Simulation summary

Calculations on a 2D sheet of copper(II) chloride (+3% in-plane uniaxial strain perpendicular to the shortest lattice vector, other dimensions fixed) with SevenNet-0 (machine-learned potential) yield an elastic strain energy of 0.732 meV per atom and a uniaxial membrane stress (negative in compression) of 0.192 N/m.
With rev-vdW-DF2, we obtain for AuAlNI (space group R3m) a cell volume per atom of 21 A^3/atom.
With HSE06@PBE, we obtain for Sb2STe2 (space group R3m) ((0001) in-plane biaxial strain of +2.25%, no out-of-plane cell relaxation) a calculated minimum vertical band gap of 0.674 eV.
With SevenNet-0 (machine-learned potential), we obtain for CuNi3Al4 (space group P4/mmm) a wavenumber of the lowest-lying optical phonon at the Brillouin zone centre (negative if imaginary) of 56.32 cm-1.
With rev-vdW-DF2, we obtain for Sn2PtS4Se2 (space group P-3m1) a calculated minimum vertical band gap of 1.079 eV.
Calculations on HgMg2STe2 (space group P3m1) with PET-OMat-S (machine-learned potential) yield a modulus of rigidity (Hill average) of 14.36 GPa, a VRH Young's modulus of 38.31 GPa, a single-crystal elastic constant C11 of 60.55 GPa, a single-crystal elastic constant C12 of 28.64 GPa, a single-crystal elastic constant C13 of 25.55 GPa and a single-crystal elastic constant C33 of 65.98 GPa.
With GGA-PBEsol, we obtain for LaZn (space group Pm-3m) (fixed YZn cell) a single-crystal elastic constant C44 of 56.36 GPa and a polycrystalline Poisson's ratio ν (Hill average) of 0.356.
Calculations on lead bromide (space group R-3m) (initial symmetry R-3m, configuration 1) with AM05 yield a calculated minimum vertical band gap of 2.484 eV. When PbBr2 (Pnma) is measured, the optical gap is 3.93 eV (8 K, two-photon excitation spectroscopy).
Calculations on Pb2GeSiO8 (space group P3) with GGA-PBEsol yield a density of 4.306 g/cm^3, a mean nearest-neighbour distance of 1.745 angstrom, an a-axis lattice constant of 5.414 angstrom, a cell length c of 9.771 angstrom and a mean bond length between the Pb site and its 4 nearest neighbours of 2.047 angstrom.
Calculations on ZrNb2 (space group Fmmm) with PET-OMAD-S (machine-learned potential) yield a heat of formation of 0.1 eV atom⁻¹.
Calculations on PbSi3Ge4 (space group Cm) with PET-MAD-S 1.6 (machine-learned potential) yield a modulus of rigidity (Hill average) of 37.87 GPa, a VRH Young's modulus of 95.41 GPa, a polycrystalline Poisson's ratio ν (Hill average) of 0.260, a longitudinal sound velocity v_l (polycrystalline) of 4.786 km/s, a speed of sound (shear waves, polycrystal) of 2.727 km/s and an elastic-constant Debye temperature T_D of 314.0 K.
With GGA-PBEsol, we obtain for HfSnO4 (space group Cmmm) ((001) in-plane biaxial strain of +1%, no out-of-plane cell relaxation) a mean nearest-neighbour distance of 2.085 angstrom, a smallest first-neighbour distance of hafnium of 2.085 angstrom and a distance from Hf to its farthest first-shell neighbor of 2.113 angstrom.
Calculations on NbTi3C4 (space group Pmmm) ((001) in-plane biaxial strain of -2.4%) with GFN1-xTB (tight binding) yield an elastic strain energy of 17.87 meV per atom and an average in-plane stress (tensile positive) of -13.32 GPa.
Calculations on GeSi4 (space group C2/m) (+3% uniaxial strain along [010], other dimensions held) with GGA-PBE yield a calculated band gap of 0.4 eV. Experimentally, Si0.8Ge0.2 (alloy, amorphous) has an optical gap of 1.62 eV (film, hydrogenated (a-Si1-xGex:H), glow discharge).
With HSE, we obtain for Mg3ZnF8 (space group Immm) a calculated band gap of 8.0 eV.
With GGA-PBE, we obtain for ZnHgSSe (space group P3m1) (at 1.5 GPa) a calculated minimum vertical band gap of 0.246 eV.
With EAM (force field), we obtain for ordered W0.5Mo0.5 (space group Cmmm) ((001) in-plane biaxial strain of -2.4%) a wavenumber of the lowest-lying optical phonon at the Brillouin zone centre (negative if imaginary) of 141.7 cm-1.
Calculations on δ1-molybdenum mononitride ([1-100] axis strained uniaxially by +1%) with GGA-PBE yield a cell volume per atom of 10 A^3/atom. In the lab, unstrained MoN (P63mc) shows a volume of 10.01 Å³/atom (diffraction).
With GGA-PBEsol, we obtain for CsTlTiCl6 (space group P3m1) (remark: doubtful) a direction-averaged hole mass m_h (harmonic mean) of 1.822 m0.
Calculations on NiAuZn2Ge2 (space group R3m) with PET-OMat-S (machine-learned potential) yield a heat of formation of -0.1 eV atom⁻¹.
Calculations on thallium bismuth selenide (space group R-3m) ((0001) in-plane biaxial strain of -1%) with SevenNet-l3i5 (machine-learned potential) (remark: without LO-TO splitting) yield a maximum zone-center phonon frequency (no LO-TO splitting) of 141 cm-1.
With GGA-PBE, we obtain for a 2D sheet of lanthanum tritelluride (+1% in-plane biaxial strain) (remark: doubtful) an average DOS within approximately ±0.2 eV of the Fermi level of 0.260 states/eV per atom.
With PET-OMat-S (machine-learned potential), we obtain for Zn2SeS (space group P3m1) a cell volume per atom of 22 A^3/atom.
Calculations on ordered GaP0.5Sb0.5 (space group R3m) with r²SCAN yield a cell volume per atom of 24 A^3/atom.
With r²SCAN, we obtain for IrPtSi2 (space group Pmn2_1) an average DOS within approximately ±0.2 eV of the Fermi level of 0.124 states/eV per atom.
With GGA-PBE, we obtain for Mo3Al5 (space group P4/mmm) a cell volume per atom of 15 A^3/atom.
With r²SCAN, we obtain for ScCu2InO4 (space group C2/m) ((010) in-plane biaxial strain of +3%) a cell volume per atom of 14 A^3/atom.
Calculations on HgS (space group P63mc) with GGA-PBEsol yield an a-axis lattice constant of 4.165 angstrom, a cell length c of 13.60 angstrom, a density of 7.565 g/cm^3, a mean nearest-neighbour distance of 2.549 angstrom, a smallest first-neighbour distance of sulfur of 2.549 angstrom and a distance from S to its farthest first-shell neighbor of 2.556 angstrom. When HgS (cinnabar, P3121) is measured, the density is 8.12 g/cm³ (293 K).
Calculations on Hf3SnO8 (space group Amm2) with SevenNet-0 (machine-learned potential) yield a cell volume per atom of 11 A^3/atom.
With DFT-LDA, we obtain for Ti3WSi8 (space group Amm2) (fixed Ti3WAl8 cell) an average DOS within approximately ±0.4 eV of the Fermi level of 0.701 states/eV per atom.
Calculations on LaAuGa3 (space group I-4m2) with GGA-PBEsol (remark: doubtful: it includes the strain energy of another functional's geometry) yield a heat of formation of -0.7 eV atom⁻¹.
With PBE+D3(BJ), we obtain for 3R-tantalum disulfide (space group R3m) a bulk modulus B_0 of 58 GPa.